DFT-r2SCAN gives a Mo-for-Fe substitution (site 2 of 3) in rhombohedral Ni<sub>4</sub>Fe<sub>3</sub> (space group R3m, #160) (8.33% Mo-doped) (remark: doubtful) a density of states N(E) averaged over approximately E<sub>F</sub> ± 0.4 eV of 0.949 states/eV per atom, a spin polarisation of the electronic states near the Fermi level of -63.15 %, a M<sub>tot</sub> per cell of 40.13 Bohr magnetons and a largest on-site spin moment of 2.977 Bohr magnetons.
DFT-PBEsol predicts that Li (space group Fm-3m) has a unit-cell parameter a of 4.322 Å, a crystal density of 0.571 g/cm^3, an average nearest-neighbor distance ⟨d<sub>NN</sub>⟩ of 3.056 Å and a Li–neighbour distance averaged over the 12 closest atoms of 3.056 Å. When it is measured, a = 4.4 Å (fcc A1, cold-worked at 78 K) and the density is 0.5445 g/cm³ (ccp, 78 K).
r²SCAN+D3(BJ) gives a Sb-for-Se substitution (next to 2 Ge and 1 Sn) in monoclinic ordered Sn<sub>0.5</sub>Ge<sub>0.5</sub>Se<sub>2</sub> (space group P2/m, #10) (site fraction 1/16) a substitution energy E<sub>sub</sub> of 1.04 eV.
DFT-PBEsol gives a F-for-O substitution (next to 1 Ga) in monoclinic ordered ScIn<sub>0.5</sub>Ga<sub>0.5</sub>O<sub>3</sub> (space group Cm, #8) (site fraction 1/18) a M<sub>tot</sub> per cell of 0.937 Bohr magnetons and a largest on-site spin moment of 0.342 Bohr magnetons.
DFT-PBEsol predicts that a neutral missing C atom in rhombohedral NbTaCN (space group R3m, #160) (28 atoms/cell) has a density of states N(E) averaged over approximately E<sub>F</sub> ± 0.4 eV of 0.345 states/eV per atom.
DFT-PBE predicts that a (10-10)-oriented surface of trigonal Sn<sub>2</sub>AgAu (space group P-3m1, #164) (14.9 Å thick) has a density of states N(E) averaged over approximately E<sub>F</sub> ± 0.2 eV of 0.411 states/eV per atom.
DFT-PBE predicts that a neutral Cu interstitial defect in cubic ordered Mg<sub>0.25</sub>Zn<sub>0.75</sub>O (space group P-43m, #215) (32 atoms/cell) has a theoretical max. energy gap near E<sub>F</sub> of 1.184 eV and a theoretical E<sub>gap</sub> (HOMO-LUMO) of 0.000 eV. Measurements on Mg0.25Zn0.75O (alloy, wurtzite, P63mc) find a band gap of 3.8 eV (film, 300 K, optical absorption).
PBE+D3(BJ) gives a Cl-for-S substitution in Janus PtSSe (25% Cl-doped) a density of states N(E) averaged over approximately E<sub>F</sub> ± 0.4 eV of 0.323 states/eV per atom.
HSE06+D3(BJ) gives a sheet of Ga2TeSe a theoretical E<sub>g</sub> of 2.17 eV.
DFT-PBEsol predicts that triclinic VNbTi<sub>2</sub>O<sub>8</sub> (space group P1, #1) (remark: doubtful: the moment doesn't fit the electron count, so bands are partly filled on this k-mesh) has a largest on-site spin moment of 1.378 Bohr magnetons.
DFT-r2SCAN predicts that a P-for-O substitution in ilmenite-type lithium metaarsenate (site fraction 1/24) has a M<sub>tot</sub> per cell of 1 Bohr magnetons and a largest on-site spin moment of 0.401 Bohr magnetons.
DFT-PBE gives orthorhombic ordered Ge<sub>0.3</sub>Si<sub>0.7</sub> (space group Imm2, #44) a unit-cell parameter a of 3.933 Å, a b-axis lattice constant of 19.64 Å and a c of 5.550 Å.